Calculated properties

We ran GFN1-xTB (tight binding) on zincblende Si0.5Ge0.5 (remark: without LO-TO splitting) and found that its highest phonon wavenumber at q = 0 (without LO–TO splitting) is 332 1/cm. When Si0.5Ge0.5 (diamond-type random alloy, Fd-3m) is measured, the highest zone-centre phonon is 490 cm⁻¹ (film, 300 K, Raman scattering). When YSc2N3 (space group Immm) is calculated with PET-MAD-S 1.6+D3(BJ) (machine-learned potential), the atomic volume is 12.3 Å³/atom. We ran DFT (LDA) on γ-Nb4N3 (space group I4/mmm) (-2.4% biaxial strain in the (001) plane, other dimensions held) and found that its DOS within ~0.2 eV of EF is 0.363 states/eV per atom, its energy difference ΔE with respect to the unstrained lattice is 37.88 meV/atom and its average of the two in-plane principal stresses (tension taken as positive) is -23.15 GPa. When ScBSe3 (space group I-4m2, tetragonal) is calculated with DFT-PBE, the atomic volume is 20.6 Å³/atom.